Computed values

When Al3GaAs4 (space group P3m1) is calculated with hybrid DFT (HSE06), the calculated band gap is 2.0 eV. As measured, Ga0.25Al0.75As (alloy, F-43m) has a band gap of 2.0 eV (300 K, indirect, Schottky barrier photoresponse).
We ran DFT (PBEsol) on a freestanding sheet of HfPtS4 (strained +0.5% along both in-plane axes) and found that its energy relative to the unstrained cell is 0.315 meV/atom and its mean in-plane stress, positive in tension is 0.409 N/m.
We ran HSE06@PBE on 2H-SiC (space group P63mc) (-1% uniaxial strain along [0001]) and found that its calculated band gap is 3.3 eV. In experiments on unstrained SiC (P63mc), the band gap is 3.33 eV (optical).
We ran DFT (r2SCAN) on GeSc2SeTe3 (space group No. 44) (uniaxial [010] strain of -0.8%) (remark: doubtful) and found that its lattice constant c is 11.65 Å, its mean distance to the nearest neighbour is 2.822 Å, its shortest distance from Ge to its first shell of neighbours is 2.887 Å and its longest distance from Ge to its first shell of neighbours is 2.981 Å.
When TaNbCN (space group Cm) (-3.6% uniaxial strain along [010], other dimensions held) is calculated with DFT (PBEsol), the mean distance to the nearest neighbour is 2.169 Å, the shortest distance from C to its first shell of neighbours is 2.154 Å and the longest distance from C to its first shell of neighbours is 2.222 Å.
When Ti2NbN3 (space group No. 164) is calculated with SevenNet-0 (machine-learned potential) (remark: without LO-TO splitting), the highest zone-center phonon is 583 cm-1.
We ran DFT (PBE) on VSi (space group No. 65) and found that its volume is 13 Å³/atom.
We ran DFT-LDA on Pt2CuAl (space group No. 123) (uniaxial [001] strain of +2.4%) (remark: without LO-TO splitting) and found that its highest zone-center phonon is 264 cm-1.